Calculated properties

Compound, Space group, Theory, Average volume per atom [Å³ per atom], lab value
tetragonal Rh2H3, "P-4m2, #115", r²SCAN, 7.6, -
monoclinic Hf2SeBr5, "Cm, #8", rev-vdW-DF2, 28.9, -
cubic La3Pb, "Pm-3m, #221", r²SCAN, 32.9, -
rhombohedral InZrTe2, "R-3m, #166", r²SCAN, 29.8, -
hexagonal Mg2BeP2, "P63/mmc, #194", r²SCAN, 19.1, -
orthorhombic MgPtGe, "Pnma, #62", r²SCAN, 18.5, -
NaIO3, R3c, r²SCAN, 15.6, NaIO3 (Pna21): volume 14.94 Å³/atom (diffraction)
orthorhombic Cs3H2(SH), "Pmm2, #25", r2SCAN+rVV10, 28.3, -
cubic RbCl, "Pm-3m, #221", r2SCAN+rVV10, 29.4, RbCl (Fm-3m): volume 35.60 Å³/atom (diffraction)
rhombohedral PbCO3, "R3m, #160", r²SCAN, 13.2, PbCO3 (Pnma): volume 13.50 Å³/atom (diffraction)
tetragonal ReCu3Al2, "P4/nmm, #129", r2SCAN+rVV10, 12.6, -
hexagonal CsNi3As3, "P63/m, #176", r2SCAN+rVV10, 22.1, -